Q: What does r2SCAN give for OSr2Te (P4/nmm, No. 129) (at a pressure of 8 GPa)?
A: The computed band gap is 2.03 eV.

Task: estimate the GLLB-SC result for BrGeH3 (Cmc2_1, No. 36).
Answer: mean electron mass 0.63 m_e

Task: estimate the HSE06 result for NaCl-type SSn (at a pressure of 4.5 GPa).
Answer: volume 22.8 Å³/atom
When SSn (Fm-3m) at ambient pressure is measured, the volume is 24.39 Å³/atom (diffraction).

Q: What does SCAN+rVV10 give for Se3Sn2Te (P-6m2, No. 187)?
A: The density of states within about 0.4 eV of the Fermi level is 0.427 states/eV per atom.

Task: estimate the LDA result for IrNiSr (Imma, No. 74).
Answer: computed band gap 0.00 eV

Task: estimate the r2SCAN result for orthorhombic BiFeO3 (remark: not the ground state).
Answer: lattice constant a 5.681 Å, lattice constant b 7.816 Å, lattice constant c 5.444 Å, density 8.595 g/cm³, mean distance to the nearest neighbour 2.087 Å and shortest distance from Fe to its first shell of neighbours 2.035 Å
Experiment gives BiFeO3 (perovskite, R3c) a density of 8.331 g/cm³ (from unit-cell volume).

Q: What does r2SCAN give for Cd2Hg3Te5 (R-3m, No. 166) (remark: doubtful: the k-mesh, or the interpolation on it, may be too coarse)?
A: The density of states within about 0.2 eV of the Fermi level is 0.458 states/eV per atom.

Task: estimate the PET-OMat-S (machine-learned potential) result for Co3GePdSi3 (R3, No. 146).
Answer: volume 12.1 Å³/atom

Q: What does r2SCAN give for B4C2Co3RhY2 (C222, No. 21) (remark: doubtful: the average over energy may be far from the value at the Fermi level itself, and can even change the other way)?
A: The density of states within about 0.4 eV of the Fermi level is 0.686 states/eV per atom.

Q: What does rev-vdW-DF2 give for SeTe7W4 (Pm, No. 6) (+0.8% strain applied along the [100] axis)?
A: The volume is 25.0 Å³/atom.

Q: What does r2SCAN give for CoRh3Sc2Sn2 (Fmmm, No. 69) (+1.5% strain applied along the [100] axis)?
A: The volume is 16.2 Å³/atom.

Task: estimate the PBE0 result for CdCu2Se4Si (I-42m, No. 121).
Answer: computed band gap 2.15 eV